## AgH3NBr [P21/m], (010) surface, 11.8 Å film
HSE06 results
calculated band-gap energy: 3.7 eV

## BiPdCuSe₃ [P2₁2₁2₁], (010) slab, t_film = 7.9 Å
PBEsol results
remark: doubtful: the gap is so narrow that the bands may be crossed or inverted
calculated band-gap energy: 0.1 eV

## Ir₅WV₄ [P4/mmm], (110) slab, t_film = 3.9 Å
HISS results
calculated band-gap energy: 0.0 eV

## Al₅P₂As₂Sb [R3m], (112̄0) slab, t_film = 6.0 Å
HSE12 results
calculated band-gap energy: 0.9 eV

## Pt₅Rh₅Nb₂ [C2/m], (100) slab, t_film = 5.2 Å
HSE06 results
calculated band-gap energy: 0.0 eV

## ordered InSe₀.₅S₀.₅ [Pmn2₁], (110) slab, t_film = 7.6 Å
revTPSS results
calculated band-gap energy: 1.0 eV

## InNi₂CoSb [P6̄m2], (112̄0) slab, t_film = 8.2 Å
HSE06 results
calculated band-gap energy: 0.0 eV

## Hg₂NaKBr₆ [R3̄], (112̄0) slab, t_film = 14.2 Å
HSE12+SOC results
calculated band-gap energy: 3.9 eV

## RuFe₂Sc₃Si₃ [Amm2]
PBEsol results
calculated band-gap energy: 0.0 eV

## Mn3Co4Ga [I4/mmm], (100) surface, 7.9 Å film
r2SCAN results
calculated band-gap energy: 0.0 eV

## AlTaTi [P6₃/mmc]
HSE06 results
calculated band-gap energy: 0.0 eV

## In₃PAs₂ [I4̄m2]
r²SCAN+rVV10 results
calculated band-gap energy: 0.3 eV
experiment: In3PAs2 (alloy, F-43m): band gap = 0.7 eV (0 K, transmission edge and photoluminescence)

## Sc5HfN6 [C2/m]
HSE06 results
calculated band-gap energy: 0.0 eV

## FeSi₂ [P4/mmm], (001) slab, t_film = 20.4 Å
TM results
calculated band-gap energy: 0.0 eV
experiment: FeSi2 (β, Cmce): band gap = 0.83 eV (single crystal, indirect, p-type, extrapolated to 0 K, exciton binding energy of 12.6 meV assumed, optical absorption)

## BaSrInGaO5 [Cm]
r2SCAN results
calculated band-gap energy: 2.2 eV

## ordered GaAs₀.₄Sb₀.₆ [I4̄m2], (100) slab, t_film = 6.3 Å
HSE06 results
calculated band-gap energy: 0.5 eV

## AuBa₂P [R3̄m], (112̄0) slab, t_film = 4.6 Å
HSEsol+SOC results
calculated band-gap energy: 1.6 eV

## Pd₄RuSc₅ [P4/mmm], (110) slab, t_film = 9.1 Å
r2SCAN results
calculated band-gap energy: 0.0 eV

## AlIn₄As₂Sb₃ [Imm2], (100) slab, t_film = 8.9 Å
HSE06 results
calculated band-gap energy: 1.3 eV

## Ga₂InRhSc₄ [R3̄m], (112̄0) slab, t_film = 7.1 Å
HSE06 results
calculated band-gap energy: 0.0 eV

## Zr₆CO₂, (101̄0)-cut slab, thickness ≈ 15 Å, indices referred to the ordered cell, N substituted for the outermost O
HSEsol results
calculated band-gap energy: 0.0 eV

## SnGe₄C [I4̄m2]
r²SCAN+SOC results
calculated band-gap energy: 0.0 eV

## Al₄Rh₃ [R3̄m], (0001) slab, t_film = 20.2 Å
PBEsol results
calculated band-gap energy: 0.0 eV

## Cu₅Au₃ [Cmmm]
r2SCAN results
calculated band-gap energy: 0.0 eV

## Sn₂Ga₃FeSc₃ [P6̄2m], (101̄0) slab, t_film = 18.0 Å
HSE06 results
calculated band-gap energy: 0.0 eV

## CdPb₄STe₄ [R3̄m]
r2SCAN results
calculated band-gap energy: 0.7 eV

## In₄Cu₂Au, (100)-cut slab, thickness ≈ 11 Å, indices referred to the ordered cell, Sn substituted for the outermost In
HSE06 results
calculated band-gap energy: 0.0 eV

## ordered SnS₀.₂Se₀.₈ [I4/mmm], (100) slab, t_film = 8.4 Å
HSE06 results
calculated band-gap energy: 1.2 eV

## MoV [Fd3̄m]
HSE12s results
calculated band-gap energy: 0.0 eV

## Ag₃PtMg₂O₆ [C2/m]
HSE06 results
calculated band-gap energy: 0.0 eV

## hexagonal LaBr₃ [P6₃/m], (0001) slab, t_film = 6.7 Å
r²SCAN+D4 results
calculated band-gap energy: 3.2 eV
experiment: bulk LaBr3 (P63/m): band gap = 5.3 eV

## In₄Eu, (110)-cut slab, approx. thickness 9 Å, Mg instead of the outermost In
HSE06 results
calculated band-gap energy: 0.0 eV